DFT results

rhombohedral Li2TiWO6 (R3); PET-OMat-S (machine-learned potential); cell volume per atom: 10 Å³ per atom
tetragonal Ba3Au2O6 (I4/mmm); MACE-MPA-0 (machine-learned potential); cell volume per atom: 18 Å³ per atom
orthorhombic NaMgHBr2 (Pmmm); GGA-PBE; cell volume per atom: 22 Å³ per atom
monoclinic B6N5As (Cm), at 12 GPa; PET-MAD-S 1.6 (machine-learned potential); cell volume per atom: 7 Å³ per atom
hexagonal Ga2PCl (P-6m2); rev-vdW-DF2; cell volume per atom: 29 Å³ per atom
cubic ZrOS; PET-MAD-S 1.6 (machine-learned potential); cell volume per atom: 16 Å³ per atom [experiment: volume = 15.40 Å³/atom (diffraction)]
monoclinic ZrTa3Si4 (Pm); PET-OMat-S (machine-learned potential); cell volume per atom: 16 Å³ per atom
rhombohedral GeSc2Se2Te2 (R3m); PW91; cell volume per atom: 30 Å³ per atom
rhombohedral AlBiFe2O6 (R3), +3% uniaxial strain along [0001]; PET-OMat-S (machine-learned potential); cell volume per atom: 12 Å³ per atom
rhombohedral ordered Sn0.25Ge0.75 (R3m), -1% biaxial strain in the (0001) plane; GFN1-xTB (tight binding); cell volume per atom: 26 Å³ per atom
monoclinic ZrPt3Se8 (C2/m), -3% uniaxial strain along [001]; PBE+D3(BJ); cell volume per atom: 21 Å³ per atom
rhombohedral Sb3Al2N2P3 (R3m), at 2.5 GPa; CHGNet 0.3.0 (machine-learned potential); cell volume per atom: 19 Å³ per atom
tetragonal Co3Cu3Cd2N2 (P-4m2), +2.4% biaxial strain in the (001) plane; GGA-PBE; cell volume per atom: 12 Å³ per atom
half-Heusler YPtBi; GGA-PBE; cell volume per atom: 26 Å³ per atom
tetragonal Cu3Al3N2F6 (P-4m2), at 2 GPa; GGA-PBE; cell volume per atom: 11 Å³ per atom
monoclinic ordered Si0.5Ge0.5 (Cm); revTPSS; cell volume per atom: 22 Å³ per atom
tetragonal LiCa2LaTi4O12 (I4/mmm), at 4 GPa; PET-OMat-S+D3(BJ) (machine-learned potential); cell volume per atom: 11 Å³ per atom
rhombohedral Ga3Al4P4As3 (R3m); GGA-PBE; cell volume per atom: 22 Å³ per atom
trigonal RuCrN2 (P3m1); GGA-PBE; cell volume per atom: 11 Å³ per atom
Gd2SbO2 (I4/mmm); MACE-MPA-0 (machine-learned potential); cell volume per atom: 20 Å³ per atom
orthorhombic WTi3Si4 (Pmm2), -1.5% uniaxial strain along [001]; PET-MAD-S 1.6 (machine-learned potential); cell volume per atom: 15 Å³ per atom
trigonal Zr2WMoS8 (P3m1), +0.75% uniaxial strain along [1-100]; PBE+D3(BJ); cell volume per atom: 19 Å³ per atom
perovskite KZnF3 (Pm-3m), -1% uniaxial strain along [001]; GGA-PBEsol; cell volume per atom: 13 Å³ per atom [experiment: unstrained KZnF3 (Pm-3m): volume = 13.29 Å³/atom (diffraction)]
Mn5O8 (C2/m); GGA-PBEsol (remark: doubtful: this method may have relaxed the cell to another structure than the given one); cell volume per atom: 10 Å³ per atom [experiment: volume = 10.42 Å³/atom (diffraction)]